DFT results

compound & space group & system & theory & remark & result & expt. \\
\hline
rock-salt TmTe & Fm$\bar{3}$m & explicit 4f valence electrons & r2SCAN+U & - & net spin moment 0.50 Bohr magnetons per atom & - \\
PdCrO2 & R-3m & - & AM05 & - & site-resolved spin magnetic moment of Cr 2.10 Bohr magnetons & ordered moment 2.2 μB (for Cr, at 2 K, by neutron diffraction, on a single crystal) \\
BiTeI & P3m1 & - & r²SCAN & without LO-TO splitting & highest Γ-point phonon frequency 150 cm-1 & highest zone-centre phonon 150 cm⁻¹ (trigonal layered ambient-pressure phase, single crystal, polarised Raman spectroscopy) \\
Tl$_2$BiP$_2$S$_7$ & C2/c & - & MS2 & - & calculated minimum direct band gap 2.49 eV & - \\